Within vdW-DF-cx, La substituting for V in scheelite-type LuVO4 (I41/a) (12.5% La) (remark: doubtful: the run may have ended in a false, metastable or unconverged electronic or spin state) is found to have a computed widest gap in the density of states around E<sub>F</sub> of 2.305 eV and a computed occupied-unoccupied gap of 0.000 eV. Measurements on undoped LuVO4 (I41/amd) find a band gap of 3.87 eV (luminescence excitation spectra).
spinel CdIn2O4 (Fd-3m) was studied in HSE06, where its computed widest gap in the density of states around E<sub>F</sub> equals 2.555 eV and its computed occupied-unoccupied gap equals 2.555 eV.
Within HISS, phenacite-type germanium(IV) nitride is found to have a computed widest gap in the density of states around E<sub>F</sub> of 4.711 eV and a computed occupied-unoccupied gap of 4.711 eV.
Within LDA, an O-on-N substitution (next to 3 In and 1 Sc) in AlIn<sub>3</sub>N<sub>6</sub>Sc<sub>2</sub> (P31m, #157) (with 16.7% oxygen) is found to have a computed widest gap in the density of states around E<sub>F</sub> of 0.813 eV and a computed occupied-unoccupied gap of 0.000 eV.
Within PBEsol0, Ba<sub>2</sub>O<sub>7</sub>Si<sub>2</sub>Zn (C2/c, #15) is found to have a computed widest gap in the density of states around E<sub>F</sub> of 6.683 eV and a computed occupied-unoccupied gap of 6.683 eV.
Within HSE06, a Sb-on-Sn substitution in F<sub>6</sub>HSnTl (P1, #1) (on 1 of 4 sublattice sites) is found to have a computed widest gap in the density of states around E<sub>F</sub> of 2.183 eV, a computed occupied-unoccupied gap of 1.807 eV, a total spin magnetic moment of the cell of 1 μ_B and a largest single-site spin moment (m<sub>max</sub>) of 0.440 μ_B.
A neutral Cl-on-N antisite in Li6NCl3 (P-3m1) (40-atom cell) was studied in HSE06 (remark: doubtful: a hybrid seldom loses a moment, so this one has probably kept a false state from its start), where its computed widest gap in the density of states around E<sub>F</sub> equals 3.354 eV, its computed occupied-unoccupied gap equals 0.000 eV, its total spin magnetic moment of the cell equals 0.000 μ_B and its largest single-site spin moment (m<sub>max</sub>) equals 0.000 μ_B.
Within HSE06, a Cu-on-W substitution in hexagonal tungstic oxide (P6/mmm, #191) (with 11.1% copper) is found to have a computed widest gap in the density of states around E<sub>F</sub> of 0.485 eV, a computed occupied-unoccupied gap of 0.000 eV, a total spin magnetic moment of the cell of 5 μ_B and a largest single-site spin moment (m<sub>max</sub>) of 1.236 μ_B. In experiments on WO3 (P6/mmm), the band gap is 2.81 eV (nanostructure, UV-vis diffuse reflectance).
N<sub>3</sub>ScY<sub>2</sub> (Cmc2<sub>1</sub>, #36) was studied in LDA, where its computed widest gap in the density of states around E<sub>F</sub> equals 0.839 eV and its computed occupied-unoccupied gap equals 0.839 eV.
A Zn-on-Mo substitution in powellite (calcium molybdenum oxide) (on 1 of 4 sublattice sites) was studied in HSE06 (remark: doubtful), where its computed widest gap in the density of states around E<sub>F</sub> equals 3.005 eV. When undoped CaMoO4 (I41/a) is measured, the band gap is 3.87 eV (powder, optical band gap).
A neutral H interstitial defect in Cd<sub>6</sub>MgSe<sub>8</sub>Zn (I-4m2, #119) (32 atoms per supercell) was studied in WC, where its computed widest gap in the density of states around E<sub>F</sub> equals 0.711 eV and its computed occupied-unoccupied gap equals 0.000 eV.
Within AM05, a neutral Bi vacancy defect in Bi<sub>2</sub>WO<sub>6</sub> (BWO) (P4<sub>2</sub>/mnm, #136) (36 atoms per supercell) is found to have a computed widest gap in the density of states around E<sub>F</sub> of 0.666 eV and a computed occupied-unoccupied gap of 0.000 eV.
Mo substituting for Nb in wolframite-type ScNbO4 (P2/c) (1 in 4) was studied in r²SCAN, where its computed widest gap in the density of states around E<sub>F</sub> equals 2.370 eV and its computed occupied-unoccupied gap equals 0.731 eV. Measurements on ScNbO4 (P2/c) find an optical gap of 4.8 eV (from a fit with excitons, not a Tauc plot, at room temperature, by diffuse reflectance, on a powder).
Within r²SCAN, a Si-on-Cu substitution in stannite Cu<sub>2</sub>GeHgS<sub>4</sub> (with 10% silicon) is found to have a computed widest gap in the density of states around E<sub>F</sub> of 0.262 eV and a computed occupied-unoccupied gap of 0.000 eV. When undoped Cu2GeHgS4 (high-temperature orthorhombic, Pmn21) is measured, the band gap is 1.6 eV.
P substituting for Se in Cd6S5Se (P2/m) (1 in 4) was studied in HSE06, where its computed widest gap in the density of states around E<sub>F</sub> equals 0.378 eV and its computed occupied-unoccupied gap equals 0.000 eV.
A neutral Cd vacancy defect (site 2 of 2) in BeCd<sub>4</sub>Te<sub>5</sub> (Imm2, #44) (30 atoms per supercell) was studied in HSE06, where its computed widest gap in the density of states around E<sub>F</sub> equals 1.728 eV and its computed occupied-unoccupied gap equals 0.000 eV.